{"compound": "LiCsO", "space_group": "Cmcm", "method": "PBE", "calculated smallest direct gap [eV]": 1.688}
{"compound": "SnGe2SiO8", "space_group": "Immm", "method": "PBEsol", "calculated smallest direct gap [eV]": 1.930}
{"compound": "NbTaLi2O6", "space_group": "R-3", "system": "at 12 gigapascals", "method": "HSE06@PBE", "calculated smallest direct gap [eV]": 5.020}
{"compound": "2H-GaP", "system": "under biaxial strain of +0.8% in the (10-10) plane", "method": "GW (G0W0 from PBE)", "calculated smallest direct gap [eV]": 1.993, "experiment": "GaP (wurtzite, P63mc): band gap 2.13 eV (nanostructure, 4 K)"}
{"compound": "SnSiO4", "space_group": "Cc", "system": "uniaxial [010] strain of +2.4%", "method": "r2SCAN", "calculated smallest direct gap [eV]": 3.861}
{"compound": "PbBi6Te10", "space_group": "R-3m", "system": "-0.75% biaxial strain in the (0001) plane", "method": "PBE+D3(BJ)", "calculated smallest direct gap [eV]": 0.340}
{"compound": "PbIBr", "space_group": "P4/nmm", "method": "PBE0", "calculated smallest direct gap [eV]": 3.205}
{"compound": "PtNa2C2", "space_group": "P-3m1", "method": "PBE", "calculated smallest direct gap [eV]": 0.375}